monoclinic N<sub>2</sub>TiZr(010) surface (C2/m, No. 12), t<sub>film</sub> = 14.0 Å
functional: PBEsol
E<sub>surf</sub>: 2.7 J/m²

BaSrCa8 (P4/m), neutral H interstitial, 30-atom cell
functional: r²SCAN
density of states within about 0.4 eV of the Fermi energy: 1.094 states/eV per atom

Na6O2BrCl (Fm-3m), Se substituting for Br, 1 in 4
functional: PBEsol
cell spin magnetic moment: 0.999 Bohr magnetons
maximum site-projected spin moment: 0.138 Bohr magnetons

monoclinic HfSSe (P2<sub>1</sub>/m, No. 11), two-dimensional (2D) nanosheet, 2L
functional: SevenNet-0+D3(BJ) (machine-learned potential)
cleavage energy E<sub>cl</sub>: 0.4 J/m²

MnP-type NiSi(100) surface (Pnma, No. 62), t<sub>film</sub> = 5.1 Å
functional: PBE
E<sub>surf</sub>: 2.0 J/m²

monoclinic Cr<sub>2</sub>MoS<sub>6</sub> (C2/m, No. 12), two-dimensional (2D) nanosheet, thickness 1 layer
functional: rev-vdW-DF2
net spin moment: 0.1 Bohr magnetons per atom

rhombohedral CrCuS<sub>2</sub> (R3m, No. 160), substitutional Al on the Cr site, sublattice concentration 1/7
functional: PBEsol
cell spin magnetic moment: 18 Bohr magnetons
maximum site-projected spin moment: 2.810 Bohr magnetons

L10 NiZn(110) surface (P4/mmm, No. 123), t<sub>film</sub> = 3.8 Å
functional: PBE
E<sub>surf</sub>: 1.5 J/m²

orthorhombic GeO<sub>4</sub>Si(110) surface (C222<sub>1</sub>, No. 20), t<sub>film</sub> = 5.0 Å
functional: PBEsol
IP: 8.5 eV

orthorhombic NiPtZr<sub>2</sub>(010) surface (Amm2, No. 38), t<sub>film</sub> = 10.1 Å
functional: PBEsol
density of states within about 0.2 eV of the Fermi energy: 0.938 states/eV per atom

monoclinic C<sub>3</sub>NbTa<sub>2</sub> (C2/m, No. 12)
functional: PET-OMAD-S (machine-learned potential)
lowest optical phonon frequency at Γ (imaginary shown as negative): 80.25 1/cm

marcasite-type RuSb2 (Pnnm), (010) surface, 10.0 Å film
functional: LAK
work function: 4.6 eV

monoclinic Ge<sub>2</sub>N<sub>4</sub>Si(010) surface (P2<sub>1</sub>/m, No. 11), t<sub>film</sub> = 6.0 Å
functional: optB88-vdW
remark: doubtful: it includes the strain energy of another functional's geometry
E<sub>surf</sub>: 2.3 J/m²

monoclinic AlLu<sub>3</sub>O<sub>6</sub> (Cm, No. 8)
functional: PBEsol
remark: doubtful
hole effective mass (harmonic mean over directions): 1.201 m₀

cubic Li(001) surface (Fm-3m, No. 225), t<sub>film</sub> = 19.4 Å
functional: SCAN
density of states within about 0.2 eV of the Fermi energy: 0.458 states/eV per atom

trigonal Rh<sub>3</sub>Si<sub>2</sub>(0001) surface (P-3m1, No. 164), t<sub>film</sub> = 10.1 Å
functional: optB88-vdW
remark: doubtful: it includes the strain energy of another functional's geometry
E<sub>surf</sub>: 1.9 J/m²

Al (Fm-3m), (111) surface, 14.0 Å film
functional: r²SCAN
density of states within about 0.2 eV of the Fermi energy: 0.425 states/eV per atom

platinum cadmium arsenide Pt5CdAs (P4/mmm, #123)
functional: PBE
lattice parameter along the a axis: 4.021 Å
unit-cell parameter c: 7.274 Å

cubic C<sub>3</sub>N<sub>6</sub>Na<sub>5</sub> (Im-3m, No. 229), neutral N-on-C antisite, 28-atom cell, chemical potentials of the pure elements
functional: r²SCAN
remark: doubtful: it includes the strain energy of another functional's geometry
formation energy: -0.3 eV

monoclinic MoO<sub>6</sub>W (P2<sub>1</sub>, No. 4)
functional: PBEsol
average volume per atom: 14 A^3/atom

monoclinic S<sub>2</sub>Se<sub>2</sub>SiSn (Pm, No. 6), neutral Se self-interstitial, 24-atom supercell
functional: HSE06@PBE
calculated maximum gap around the Fermi energy: 0.895 eV
calculated HOMO-LUMO gap: 0.895 eV

trigonal CdHg<sub>2</sub>SeTe<sub>2</sub> (P3m1, No. 156), substitutional Sb on the Se site, sublattice concentration 1/4
functional: HSE06
remark: doubtful
cell spin magnetic moment: 0.000 Bohr magnetons
maximum site-projected spin moment: 0.000 Bohr magnetons

rhombohedral GaO<sub>3</sub>Y (R32, No. 155), neutral missing Ga atom, 40-atom supercell
functional: PBEsol
avg. 1NN radial relaxation around the defect (+ outward, − inward): 0.195 Å
maximum atomic displacement in the host lattice: 1.155 Å

tetragonal CdO (P4<sub>2</sub>/mnm, No. 136), neutral missing O atom, oxygen-rich, 32 atoms/cell
functional: r²SCAN+D3(BJ)-ATM
formation energy: 2.7 eV

Hf<sub>2</sub>Se<sub>3</sub>Te<sub>3</sub>Zr, substitutional As on the Te site (site 1 of 3) in a sheet, dopant: As, 16.7%
functional: r²SCAN
work function: 5.5 eV

tetragonal In<sub>2</sub>O<sub>6</sub>W(001) surface (P4<sub>2</sub>/mnm, No. 136), t<sub>film</sub> = 14.5 Å
functional: WC
remark: doubtful: it includes the strain energy of another functional's geometry
E<sub>surf</sub>: 1.3 J/m²

rhombohedral BrKPTi (R3m, No. 160)
functional: PET-OMat-S (machine-learned potential)
enthalpy of formation: -0.9 eV/atom

L10 FeNi(110) surface (P4/mmm, No. 123), t<sub>film</sub> = 8.7 Å
functional: PBE
work function: 4.6 eV

trigonal CdHgSe<sub>2</sub> (P3m1, No. 156)
functional: r²SCAN0
calculated maximum gap around the Fermi energy: 1.522 eV
calculated HOMO-LUMO gap: 1.522 eV

rhombohedral BrCs<sub>4</sub>P(11-20) surface (R-3m, No. 166), t<sub>film</sub> = 6.2 Å
functional: PBE
E<sub>surf</sub>: 0.1 J/m²

Mg2ZnAs2P4 (P-42m)
functional: PET-MAD-S 1.6 (machine-learned potential)
average volume per atom: 21 A^3/atom

bcc Sr
functional: PBEsol
average volume per atom: 51 A^3/atom
experimental value: Sr (Fm-3m): volume 56.32 Å³/atom (diffraction)